{"compound": "MgCd₂Cl₆", "space_group": "P3̄1m", "system": "nanosheet, 1-layer slab", "method": "WC+SOC", "remark": "doubtful", "hole mass (harmonic mean over directions) [m_e]": 1.483}
{"compound": "AuCrS₂", "space_group": "R3̄m", "system": "neutral antisite Cr on the Au sublattice, simulation box of 32 atoms", "method": "DFT-PBEsol", "mean outward shift of the defect site's first shell of neighbours [Å]": -0.029, "largest shift of a host atom [Å]": 0.171}
{"compound": "ThWB₄", "space_group": "Cmmm", "system": "substitutional Ta on the W site, sublattice concentration 1/4", "method": "DFT-PBEsol", "substitution energy [eV]": -0.65}
{"compound": "Pt3SSe5", "system": "Sb substituting for S in a sheet, 1 in 4", "method": "DFT (LDA)", "work function [eV]": 5.82}
{"compound": "Ba₂BiTaO₆", "space_group": "C2/m", "system": "(010) face, 6.1 Å thick film", "method": "DFT (r2SCAN)", "surface energy [J/m2]": 0.55}
{"compound": "Li₂WO₄", "space_group": "Fd3̄m", "system": "neutral interstitial O, simulation box of 28 atoms", "measured": "undoped Li2WO4 (R-3): optical gap 3.5 eV (indirect-transition Tauc fit, Kubelka-Munk Tauc plot)", "method": "DFT-PBEsol", "calculated widest gap near the Fermi level [eV]": 3.429, "calculated gap between filled and empty levels [eV]": 3.429}
{"compound": "HfTaZr₂Fe₈", "space_group": "P3m1", "method": "PET-OMat-S (machine-learned potential)", "shear modulus (Hill average) [GPa]": 61.57, "Young's modulus (Hill average) [GPa]": 154.2, "highest zone-centre vibration of the computed cell [cm⁻¹]": 321.9, "energy of mixing from HfZrFe4 and TaZrFe4 in the P-6m2 structure [meV/atom]": 1.499}
{"compound": "ordered PbS₀.₅Se₀.₅", "space_group": "R3̄m", "system": "substitutional P on the S site, sublattice concentration 1/7", "method": "LAK", "remark": "doubtful: it includes the strain energy of another functional's geometry", "substitution energy [eV]": 2.48}
{"compound": "MgZn4S5", "space_group": "Imm2", "system": "(100) surface, 5.7 Å film", "method": "HSE06@PBE", "electron affinity [eV]": 3.11}
{"compound": "hcp Sc", "space_group": "P6₃/mmc", "measured": "volume 25.00 Å³/atom (diffraction)", "method": "DFT-PBE", "volume [Å³/atom]": 24.6}
{"compound": "Co₂AgCu", "space_group": "Cm", "system": "(010) face, 6.5 Å thick film", "method": "DFT-PBEsol", "mean distance to the nearest neighbour [Å]": 2.395, "distance between the film's outermost nuclei [Å]": 5.498, "shortest distance between two atoms [Å]": 2.272}
{"compound": "YSc₂AlO₆", "space_group": "R3", "method": "DFT (LDA)", "volume [Å³/atom]": 11.1}
{"compound": "ordered Sc₀.₅In₀.₅N", "space_group": "P4/mmm", "system": "(110) face, 9.2 Å thick film", "method": "DFT (LDA)", "surface energy [J/m2]": 1.23}
{"compound": "ZrTaSi₄", "space_group": "Pm", "method": "DFT-PBE", "density of states within about 0.4 eV of the Fermi level [states/eV per atom]": 0.410}
{"compound": "ThCr2Si2-type BaRh₂As₂", "space_group": "I4/mmm", "system": "(101) face, 7.7 Å thick film", "method": "rev-vdW-DF2", "calculated band gap [eV]": 0.00}
{"compound": "ordered SnS₀.₅Se₀.₅", "space_group": "R3̄m", "system": "(112̄0) face, 4.1 Å thick film", "method": "DFT-PBE", "ionization potential [eV]": 4.90}
{"compound": "Al2Cu", "space_group": "P-3m1", "system": "(11-20) surface, 5.7 Å film", "method": "EAM (force field)", "surface energy [J/m2]": 1.26}
{"compound": "Co3Pt2Ni2", "space_group": "I4/mmm", "method": "DFT-PBE", "lattice constant a [Å]": 2.652, "lattice constant c [Å]": 24.69}
{"compound": "ordered Sn₀.₇₅Si₀.₂₅", "space_group": "P4̄m2", "method": "GFN1-xTB (tight binding)", "highest zone-centre vibration of the computed cell [cm⁻¹]": 340.7}
{"compound": "Ga3Al5As4Sb4", "space_group": "P3m1", "method": "DFT-PBEsol", "lattice constant a [Å]": 4.175, "lattice constant c [Å]": 27.54}
{"compound": "monoclinic ZnWO₄", "measured": "volume 11.07 Å³/atom (293 K, diffraction)", "method": "DFT-PBE", "volume [Å³/atom]": 11.4}
{"compound": "MgSiN2", "space_group": "R3m", "system": "(11-20) surface, 6.2 Å film", "method": "PBE+D3(BJ)", "ionization potential [eV]": 4.96}
{"compound": "ordered Hf₀.₇₅Zr₀.₂₅N", "space_group": "Cm", "system": "neutral antisite Hf on the Zr sublattice, simulation box of 40 atoms", "method": "DFT-PBE", "density of states within about 0.4 eV of the Fermi level [states/eV per atom]": 0.250}
{"compound": "BiPO₄", "space_group": "Cmcm", "system": "(001) face, 10.8 Å thick film", "method": "HSE06@PBE", "electron affinity [eV]": 2.95}